Compound  Space group  System  experiment  Functional  Remark  Magnetic moment per atom [μB per atom]
CdFe8  I4/mmm  -  -  PBEsol  -  2.09
TaWCo6  Pmm2  -  -  PBEsol  -  0.30
Mn2UGe2  I4/mmm  -  net moment 1.2 μB/atom (roughly, at a low temperature, by pulsed-field magnetisation, on a single crystal)  r2SCAN  -  2.07
manganese aluminum  Pm-3m  +1.5% uniaxial strain along [111], other dimensions held  -  r2SCAN  -  1.60
Mn4CoPtNi4  P4/m  +2% biaxial strain in the (001) plane  -  r2SCAN  not the ground state  1.97
La3Mn2N3P2  I4/mmm  -  -  HISS  -  0.40
PbFeBa2O6  Fm-3m  at 12 GPa  -  HSE06  not the ground state  0.40
Ni2Fe2Co3Mn  P-4m2  -  -  r2SCAN  not the ground state  2.00
RbVBr3  P63/mmc  +1.5% uniaxial strain along [1-100]  -  LDA  -  0.60
Ni2PtSi  I-4m2  on the lattice of PtNi2Ga  -  MS-PBEl  -  0.00
NiPt2CoFe6  P4mm  -  -  TM  -  2.00
CrAlF6  P4/mmm  spins parallel  -  WC  -  0.38
ScAgCu2F8  I-4  +2.4% biaxial strain in the (001) plane  -  HSE06  -  0.17
NiSn2SrF8  P2/m  -  -  HSE06  -  0.17
MnRu8Pt2Pd  Amm2  -  -  r2SCAN  not the ground state  0.24
rutile molybdenum(IV) oxide  P4_2/mnm  +1.5% biaxial strain in the (110) plane, other dimensions held  -  TM  -  0.67